First-principles data

Q: What does PW91 give for CsLaTi₂S₆ (cesium lanthanum titanium sulfide) (#187)?
A: The theoretical bandgap energy is 0.00 eV.

Q: What does GGA-PBE give for ordered Hf₀.₂₅Zr₀.₇₅O₂ (#21) (ε_biax = +1.5% in the (001) plane)?
A: The theoretical bandgap energy is 4.01 eV.

Task: estimate the GGA-PBE result for hexagonal caesium magnesium chloride (ε_biax = -1.2% in the (0001) plane).
Answer: out-of-plane strain normal to (0001) 0.194 %

Q: What does PW91 give for a 2D sheet of ordered W₀.₅Mo₀.₅Te₂?
A: The mh* (harmonic average over directions) is 0.537 m_0.

Task: estimate the DFT-LDA result for Ge₂N₂O (#36) (ε_biax = +1% in the (001) plane).
Answer: electron effective mass m* 0.32 m_0

Q: What does PBE+D3(BJ) give for Mo₃ReS₅Se₃ (#6) (ε_biax = -1.5% in the (001) plane)?
A: The unit-cell parameter a is 5.410 Å, the b lattice parameter is 3.116 Å and the ρ is 6.914 g cm⁻³.

Q: What does PET-OMat-S (machine-learned potential) give for GaAl₄BN₆ (#156)?
A: The B0 is 200 GPa.

Q: What does GGA-PBEsol give for MgSn₄O₅ (magnesium tin oxide) (#186) (in the MgZn₄O₅ lattice)?
A: The average nearest-neighbor distance is 2.012 Å and the mean distance d_avg of the 4 nearest atoms from the Sn site is 2.126 Å.

Q: What does MACE-MPA-0 (machine-learned potential) give for cubic cadmium zirconate (remark: without LO-TO splitting)?
A: The top zone-centre optical mode is 595 cm-1.

Q: What does GGA-PBE give for InScNP (#156) (ε_biax = +0.75% in the (0001) plane)?
A: The strain energy is 1.077 meV per atom and the average in-plane stress (tensile positive) is 1.230 GPa.

Q: What does SevenNet-l3i5 (machine-learned potential) give for YSc₂N₃ (yttrium scandium nitride) (#164) (ε_biax = +0.5% in the (0001) plane)?
A: The volume is 12.7 Å³/atom.

Task: estimate the MACE-MPA-0 (machine-learned potential) result for CaCoSO (#63).
Answer: volume 16.3 Å³/atom

Q: What does PET-OMAD-S+D3(BJ) (machine-learned potential) give for MgZnSi2N4 (P21) (+1.6% uniaxial strain along [100])?
A: The strain energy is 2.270 meV per atom and the σ_uniaxial (tensile > 0) is 4.393 GPa.

Q: What does GGA-PBE give for Pt2Al3 (P-3m1) (at 16 GPa)?
A: The bulk resistivity × MFP, c direction is 26.66 10⁻¹⁶ Ω m².

Task: estimate the GFN1-xTB (tight binding) result for SnSi₄CGe₄ (#160) (under 2 GPa pressure).
Answer: volume 20.6 Å³/atom

Q: What does GGA-PBEsol give for Cs₂PbSnCl₆ (cesium lead tin chloride) (#123)?
A: The formation enthalpy is -1.51 eV atom⁻¹.

Task: estimate the bond-order (force field) result for sphalerite zinc telluride (-1.5% [110] uniaxial strain).
Answer: volume 27.3 Å³/atom
As measured, unstrained ZnTe (F-43m) has a volume of 28.08 Å³/atom (diffraction).

Task: estimate the GGA-PBE result for BaCaTi2O6 (P4/mmm).
Answer: unit-cell parameter a 3.954 Å, c 7.893 Å, ρ 4.968 g cm⁻³, average nearest-neighbor distance 2.119 Å, shortest Ti–X distance (X in the first shell) 1.909 Å and longest Ti–neighbour distance in the first coordination sphere 2.038 Å

Q: What does revPBE give for Sc₂InN₃ (scandium indium nitride) (#139) (remark: doubtful: it includes the strain energy of another functional's geometry)?
A: The formation enthalpy is -0.98 eV atom⁻¹.

Q: What does DFT-LDA give for BeGeN₂ (#187)?
A: The volume is 10.3 Å³/atom.

Task: estimate the PET-OMat-S (machine-learned potential) result for TlVCSn (#156).
Answer: volume 21.1 Å³/atom

Task: estimate the PET-MAD-S 1.6 (machine-learned potential) result for GaSb (gallium(III) antimonide) (#71).
Answer: B0 59 GPa
As measured, GaSb (zincblende, F-43m) has a bulk modulus of 56.3 GPa.

Task: estimate the GGA-PBEsol result for hcp Cu (P63/mmc).
Answer: average DOS within approximately ±0.2 eV of the Fermi level 0.340 states/eV per atom and avg. Fermi velocity vF 9.408 10⁵ m/s

Task: estimate the GGA-PBE result for AuNiO₂ (gold nickel oxide) (#194).
Answer: magnetization M 0.23 μB/atom

Task: estimate the PW91 result for VSi (vanadium silicide) (#225).
Answer: average DOS within approximately ±0.2 eV of the Fermi level 1.005 states/eV per atom and avg. Fermi velocity vF 3.528 10⁵ m/s

Q: What does PBE+U give for CoMoO3F2 (Cmcm)?
A: The unit-cell parameter a is 3.624 Å, the b lattice parameter is 10.24 Å and the c is 9.874 Å.

Q: What does PBEsol0 give for rhombohedral barium metatitanate (#160) (-1% [0001] uniaxial strain)?
A: The theoretical bandgap energy is 4.70 eV.
Measurements on unstrained BaTiO3 (tetragonal, P4mm) find a band gap of 3.2 eV.

Task: estimate the vdW-DF2 result for In₄BP₃Sb₂ (#160).
Answer: formation enthalpy 0.18 eV atom⁻¹

Q: What does GGA-PBE give for TiVCr₂C₂ (titanium vanadium chromium carbide) (#99)?
A: The average DOS within approximately ±0.2 eV of the Fermi level is 0.445 states/eV per atom.

Q: What does GGA-PBEsol give for K₂MoCl₆ (potassium hexachloromolybdate(IV)) (#225)?
A: The volume is 25.3 Å³/atom.
In experiments on it, the volume is 26.55 Å³/atom (diffraction).

Task: estimate the GGA-PBEsol result for PbHfTa2Se8 (Cm).
Answer: formation enthalpy -0.60 eV atom⁻¹

Task: estimate the r2SCAN meta-GGA result for Zr₂Mo₂C₃Si (#186).
Answer: average DOS within approximately ±0.4 eV of the Fermi level 0.360 states/eV per atom